Hf₂ZrSnS₈ in P2 by rev-vdW-DF2 → volume 23 Å³/atom
Zr₂C in P3̄m1 by r2SCAN meta-GGA → volume 17 Å³/atom
perovskite YScO₃, +1.5% axial strain in the [100] direction by AM05 → calculated energy band gap 4.4 eV; vs measured: YScO3 (phase not stated): band gap 5.8 eV (film, co-sputtered on Ge)
MgHg3S4 in C2/m by DFT (PBEsol) → formation energy from the elements -0.4 eV per atom
WTiMoS₆ in P3m1 by r²SCAN+rVV10 → calculated energy band gap 0.0 eV
Fe₆PtPdNi₂ in P4mm by WC → density of states within about 0.2 eV of the Fermi energy 0.753 states/eV per atom, spin polarization near the Fermi level -54.02 %, maximum site-projected spin moment 2.888 Bohr magnetons
LiNbIrAl in P4/nmm by optPBE-vdW → density of states within about 0.4 eV of the Fermi energy 0.579 states/eV per atom, total-energy difference E − E(ordered F4̄3m) 397.6 meV/atom
3R-MoSe₂, under uniaxial strain of +2% in the [0001] direction, other dimensions fixed by PET-OMat-S+D3(BJ) (machine-learned potential) → strain energy 1.180 meV/atom, tension-positive uniaxial stress 0.941 GPa
RbMg₄Sb₃ in P4/mmm, -1% axial strain in the [001] direction by HSE06 hybrid DFT → average transverse strain 0.128 %
InAl3AsPSb2 in I212121, on the lattice of InGa3AsPSb2 by TASK → calculated minimum direct band gap 2.090 eV
HgZn₃S₄ in P3m1 by evGW0@r²SCAN → calculated energy band gap 2.0 eV
Mg₂CdY₃Cu₃ in Amm2, (001) biaxial strain, ε = -2.25% by r2SCAN meta-GGA → maximum first-shell Y–neighbour separation r_max 3.354 Å, strain perpendicular to the (001) plane 2.340 %
RuCo₂Ni in Cm, shear strain of +0.75% between the [100] and [010] directions by DFT (PBEsol) → net magnetic moment μ 0.7 μ_B/atom
Ti₂Nb₂CN in P3m1 by HSE06 hybrid DFT (remark: doubtful: it includes the strain energy of another functional's geometry) → formation energy from the elements -1.0 eV per atom
GdNbO₄ in I4₁/a, (001) biaxial strain, ε = +2.4% by DFT (PBEsol) → length of lattice vector a 5.346 Å, c-axis length 10.85 Å, ρ_calc 6.732 g/cm3, nearest-neighbor distance averaged over all atoms 1.962 Å, distance from niobium to the closest atom in its first coordination shell 1.879 Å, maximum first-shell Nb–neighbour separation r_max 1.879 Å
Fe2AgAl3 in P4/mmm by optPBE-vdW → volume 14 Å³/atom
stibnite Sb₂S₃, (100) biaxial strain, ε = -1.5% by MACE-MPA-0+D3(BJ) (machine-learned potential) → volume 24 Å³/atom; vs measured: unstrained Sb2S3 (Pnma): volume 24.38 Å³/atom (293 K, diffraction)
Ba₂NiAg₃Si₂ in P3m1 by HSE06 hybrid DFT → volume 24 Å³/atom
C₆H₄ClN₃ in Fdd2 by DD-r²SCANH+SOC → calculated minimum direct band gap 5.350 eV
Cd3S2Te in Cm, Imm2 order by MACE-MPA-0+D3(BJ) (machine-learned potential) → volume 28 Å³/atom
La2Pt8NiPd in P6/mmm, +1% biaxial strain in the (10-10) plane by DFT (PBEsol) → density of states within about 0.4 eV of the Fermi energy 0.734 states/eV per atom, strain energy 3.555 meV/atom, average in-plane stress (tensile positive) 3.070 GPa
PAuF₆ in Fm3̄m by DFT (PBEsol) (remark: doubtful) → hole conductivity effective mass (directional harmonic mean) 3.961 m_e
TaSn₃Se₈ in P3m1 by HSE06 hybrid DFT (remark: doubtful: it includes the strain energy of another functional's geometry) → formation energy from the elements -0.5 eV per atom
Cu₂BiSbS₂Cl₄ in Amm2 by DFT (PBEsol) → formation energy from the elements -0.6 eV per atom
ZrTiIr₄Cu₂ in P4/mmm, under an applied pressure of 8 GPa by r2SCAN meta-GGA → density of states within about 0.4 eV of the Fermi energy 0.689 states/eV per atom
MgMnSn in P4/nmm, ↑↓↑↓ spin stacking of (100) planes by r2SCAN meta-GGA → density of states within about 0.4 eV of the Fermi energy 0.369 states/eV per atom, maximum site-projected spin moment 3.629 Bohr magnetons
ScPdSb₂ in P4/nmm by SevenNet-l3i5 (machine-learned potential) → volume 22 Å³/atom
Mn₃GaVSe₈ in R3m by MACE-MPA-0 (machine-learned potential) → bulk modulus 35 GPa
LuMn₂Sn₂ in I4/mmm, (100) biaxial strain, ε = -4.5% by PBEsol+DMFT (remark: not the ground state) → largest screened d-shell local moment in the paramagnetic phase 2.894 Bohr magnetons, max. instantaneous d moment 3.203 Bohr magnetons
Ir₈Li₃CuGe₄ in I4/mmm by DFT (PBEsol) → elastic tensor component C33 331.4 GPa, elastic tensor component C44 77.15 GPa, Poisson's ratio (Voigt–Reuss–Hill average) 0.305, longitudinal sound velocity vl (polycrystalline) 4.634 km s⁻¹, polycrystalline shear wave velocity 2.456 km s⁻¹, θD from elastic constants 348.0 K
BNH5Br in Cmc21, on the lattice of BNH5Cl by HSE06+D3 → nearest-neighbor distance averaged over all atoms 1.218 Å, avg. 1NN shell distance (Br site) 2.065 Å
Sc₂Cd in I4/mmm by vdW-DF-cx → density of states within about 0.2 eV of the Fermi energy 1.592 states/eV per atom, mean Fermi speed 2.373 10⁵ m/s